* famatinite-type In3GaAs4 in I-42m, No. 121, -1.5% strain applied along the [001] axis: HSE06 calculated band gap E_g 0.5 eV; vs observed: unstrained In0.75Ga0.25As (alloy, F-43m): band gap 0.57 eV (12 K, band-to-band photoluminescence peak)
* intermetallic Co2PdFe9 in P4/mmm, No. 123: r²SCAN net magnetic moment μ 2.4 Bohr magnetons per atom
* yttrium ruthenium zinc carbide Y2RuZnC in P4/mmm, No. 123, +2% biaxial strain parallel to (100): PET-OMat-S (machine-learned potential) average volume per atom 20 A^3/atom
* Fe5InAl4 in P4/mmm: PBEsol (remark: doubtful) E_MAE (easy axis > 0) -0.052 meV/atom, volumetric magnetocrystalline anisotropy K_mc (positive for easy axis, negative for easy plane) -0.666 MJ/m³
* Sn2Ge5Se7 in R-3m, -1.5% biaxial strain in the (0001) plane: MACE-MPA-0 (machine-learned potential) average volume per atom 24 A^3/atom
* scandium indium gallium nitride Sc2InGa2N5 in P-1, No. 2, ordered, space group P-1, 56% unlike pairs: HSE06 calculated band gap E_g 3.1 eV
* C9H3Br2NO2S in C2/c, No. 15: LDA m_e* 5.99 mₑ
* magnesium cadmium mercury telluride Mg3Cd2HgTe6 in Cm, No. 8, -3% strain applied along the [100] axis: vdW-DF2 direction-averaged hole mass m_h (harmonic mean) 0.243 mₑ
* intermetallic AuRh7 in Fm-3m, No. 225: PBEsol min. optical phonon freq. at Γ (imag. as negative) 108.3 1/cm
* magnesium zinc oxide Mg4Zn3O7 in R-3m, No. 166, ordered, space group R-3m, 29% unlike pairs: LAK calculated band gap E_g 3.4 eV
* Sc4NiIn3 in P4/mmm, spins ferromagnetic: PBEsol heat of formation -0.5 eV atom⁻¹
* Co3FeNi2 in P3m1: MACE-MPA-0 (machine-learned potential) (remark: without LO-TO splitting) top zone-centre optical mode 251 1/cm
* Pt3Ni5Ge3Si5 in Cm, at 6 GPa: r²SCAN longest Pt bond length in the first coordination shell 2.829 Å, volume change -3.208 %
* LaSn2BiO6 in R-3, +0.5% uniaxial strain along [11-20]: PBEsol strain energy E_s 0.046 meV/atom, uniaxial normal stress (compression negative) 0.279 GPa
* C2 Si1 Zr1 in P3m1, No. 156, +1% biaxial strain parallel to (0001): PBEsol calculated band gap E_g 0.5 eV
* intermetallic Mn2Co5 in R-3m, No. 166: SevenNet-0 (machine-learned potential) Voigt–Reuss–Hill shear modulus 92.07 GPa, Young's modulus E in the Hill approximation 251.7 GPa, C11 524.7 GPa, C12 301.6 GPa, C13 187.4 GPa, C33 462.5 GPa